DFT results

- PtCo$_2$Pd$_5$ (space group Pm): PBEsol calculated density 12.77 g/cm^3, mean nearest-neighbour (NN) spacing 2.596 Å, length of lattice vector a 5.424 Å, b 2.698 Å, c-axis length 7.506 Å, cell angle beta (conventional cell) 90.31 degrees
- Ga (space group C2/c): PBE calculated density 6.038 g/cm^3, mean nearest-neighbour (NN) spacing 2.755 Å, length of lattice vector a 2.775 Å, b 8.102 Å, c-axis length 3.419 Å, cell angle beta (conventional cell) 93.88 degrees [expt.: density = 6.22 g/cm³ (beta, metastable form, at its melting point), a = 2.766, b = 8.053, c = 3.332 Å (248.15 K, on the paper's own axes)]
- B2 TaMo: r2SCAN calculated density 13.81 g/cm^3, mean nearest-neighbour (NN) spacing 2.786 Å, length of lattice vector a 3.217 Å, ⟨d$_{NN}$⟩ (Ta site, 8-fold coordination) 2.786 Å
- LuSe (space group P6$_3$/mmc): PBEsol calculated density 9.717 g/cm^3, mean nearest-neighbour (NN) spacing 2.805 Å, length of lattice vector a 3.741 Å, c-axis length 7.162 Å, smallest separation between any lutetium atom and another atom 2.805 Å
- eta-Cu2In (space group P63/mmc): PBE calculated density 8.617 g/cm^3, mean nearest-neighbour (NN) spacing 2.618 Å, length of lattice vector a 4.477 Å, c-axis length 5.370 Å, average first-shell bond length around the Cu site 2.837 Å [expt.: a = 4.29 Å (NiAs type, room-temperature phase)]
- B2 TiAl (space group Pm$\bar{3}$m): PBE calculated density 3.843 g/cm^3, mean nearest-neighbour (NN) spacing 2.759 Å, length of lattice vector a 3.186 Å, smallest separation between any aluminum atom and another atom 2.759 Å [expt.: TiAl (P4/mmm): density = 3.8 g/cm³ (stoichiometric binary)]
- KLaHfO$_4$ (space group P4/nmm): PBEsol calculated density 6.440 g/cm^3, mean nearest-neighbour (NN) spacing 2.159 Å, length of lattice vector a 3.965 Å, c-axis length 13.79 Å, ⟨d$_{NN}$⟩ (Hf site, 5-fold coordination) 2.021 Å
- MnFePd$_2$ (space group Pmmm): PBEsol calculated density 9.963 g/cm^3, mean nearest-neighbour (NN) spacing 2.646 Å, length of lattice vector a 2.721 Å, b 3.649 Å, c-axis length 5.432 Å, ⟨d$_{NN}$⟩ (Pd site, 12-fold coordination) 2.673 Å
- 2H-VTe$_2$ (space group P6$_3$/mmc): rev-vdW-DF2 calculated density 6.742 g/cm^3, mean nearest-neighbour (NN) spacing 2.703 Å, length of lattice vector a 3.589 Å, c-axis length 13.52 Å, ⟨d$_{NN}$⟩ (V site, 6-fold coordination) 2.703 Å
- TaNbC (space group Cm): PBE calculated density 11.24 g/cm^3, mean nearest-neighbour (NN) spacing 2.195 Å
- AgGaTe2 (space group I-42d): r2SCAN calculated density 5.862 g/cm^3, mean nearest-neighbour (NN) spacing 2.678 Å, length of lattice vector a 6.356 Å, c-axis length 12.14 Å, ⟨d$_{NN}$⟩ (Te site, 4-fold coordination) 2.713 Å [expt.: density = 6.05 g/cm³ (chalcopyrite, X-ray), a = 6.32, c = 11.983 Å (chalcopyrite, 301 K, X-ray powder diffraction)]
- cubic InP (space group F$\bar{4}$3m): PBE calculated density 4.563 g/cm^3, mean nearest-neighbour (NN) spacing 2.583 Å, length of lattice vector a 5.965 Å, ⟨d$_{NN}$⟩ (In site, 4-fold coordination) 2.583 Å [expt.: density = 4787 kg/m³ (cubic -43m), a = 5.86 Å (zinc blende, powder XRD)]
- Ba6In2NF (space group Fm-3m), -3.6% uniaxial strain along [001]: PBEsol calculated density 5.482 g/cm^3, mean nearest-neighbour (NN) spacing 2.893 Å, shortest bond length from Ba to its first coordination sphere 2.606 Å, longest Ba–X distance (X = first-shell neighbor) 2.892 Å, average lateral strain 1.297 %
- B20 RuGe (space group P2$_1$3), uniaxial strain ε = -3% along [110]: PBEsol calculated density 10.35 g/cm^3, mean nearest-neighbour (NN) spacing 2.437 Å, shortest bond length from Ge to its first coordination sphere 2.428 Å, longest Ge–X distance (X = first-shell neighbor) 3.043 Å, average lateral strain 0.984 %
- ceria (CeO$_2$) (space group Fm$\bar{3}$m): LDA calculated density 7.412 g/cm^3, mean nearest-neighbour (NN) spacing 2.322 Å, length of lattice vector a 5.363 Å, smallest separation between any cerium atom and another atom 2.322 Å [expt.: density = 7.215 g/cm³, a = 5.4 Å (fluorite, powder, X-ray diffraction)]
- Hg$_2$SSe (space group R$\bar{3}$m): LDA calculated density 10.08 g/cm^3, mean nearest-neighbour (NN) spacing 2.746 Å, length of lattice vector a 3.904 Å, c-axis length 19.18 Å, ⟨d$_{NN}$⟩ (Hg site, 6-fold coordination) 2.764 Å